Simulation summary

r2SCAN meta-GGA predicts that wurtzite CdSe (P63mc) has a volume of 28.8 Å³/atom. In experiments on it, the volume is 28.05 Å³/atom (diffraction).

GFN1-xTB (tight binding) gives Ti2AlO4 (Fd-3m, no. 227) (at 9 GPa) a volume of 8.9 Å³/atom.

MACE-MPA-0+D3(BJ) (machine-learned potential) predicts that MgHgZnTe3 (Cm, no. 8) has a volume of 32.3 Å³/atom.

DFT (PBEsol) gives LuGdO3 (P3m1, no. 156) a volume of 13.0 Å³/atom.